DFT results

Q: What does revTPSS give for rock-salt VO [Fm-3m]?
A: The formation energy from the elements is -1.83 eV/atom.
In the lab, it shows a formation enthalpy of -100 kcal/mol (298 K).

Q: What does PBE+U give for filled skutterudite CeFe4P12?
A: The shear modulus of a randomly oriented polycrystal is 130 GPa, the polycrystalline Young's modulus E is 304 GPa, the Poisson's ratio (polycrystalline average) is 0.172, the C11 is 339 GPa, the C12 is 62.1 GPa and the C13 is 62.1 GPa.

Task: estimate the DFT-r2SCAN result for dolomite (CaMg(CO3)2).
Answer: high-frequency dielectric constant 2.64

Q: What does r2SCAN+rVV10 give for C15 LaPt2 [Fd-3m]?
A: The formation energy from the elements is -1.15 eV/atom.

Q: What does BLYP give for LuIr2 [Fd-3m]?
A: The V/N is 18.5 Å^3/atom.
Experiment gives it a volume of 17.30 Å³/atom (diffraction).

Q: What does MS2 give for Ba2B10O17 [P-1] (remark: it relaxed far from the starting structure)?
A: The a-axis length is 6.714 Å, the unit-cell parameter b is 9.978 Å, the lattice parameter c is 10.153 Å, the α is 75.41 deg, the ∠(a, c) is 82.61 deg and the unit cell angle ∠(a, b) is 72.84 deg.

Q: What does r2SCAN+D4 give for hcp Co [P63/mmc]?
A: The magnetic moment per atom is 1.74 μ_B/atom.
In experiments on it, the saturation moment per atom is 1.72 μB (bulk).

Q: What does revTPSS, Reuss's bound, as under hydrostatic pressure give for hcp Cd?
A: The bulk modulus B_0 is 56 GPa.
Experimentally, it has a bulk modulus of 46.7 GPa (hcp).

Task: estimate the optB86b-vdW result for Ba2YGaTe5 [Cmc2_1].
Answer: formation energy from the elements -1.35 eV/atom

Q: What does SCAN give for NaI [Fm-3m]?
A: The P-wave velocity is 2.84 km/s, the shear wave velocity is 1.63 km/s and the Debye characteristic temperature is 166 K.
When NaI (Fm-3m) is measured, the longitudinal speed of sound is 2.72 km/s (298 K), the transverse speed of sound is 1.518 km/s (NaCl structure, polycrystal, derived from elastic constants and density, VRH average) and the Debye temperature is 163 K (from elastic constants).

Task: estimate the revTPSS result for Cs [Im-3m].
Answer: a-axis length 6.216 Å
In experiments on it, a = 6.14 Å (bcc, 298 K).

Q: What does revPBE give for PbF2 [Fm-3m]?
A: The V/N is 18.7 Å^3/atom.
In the lab, PbF2 (Fm-3m) shows a volume of 18.02 Å³/atom (diffraction).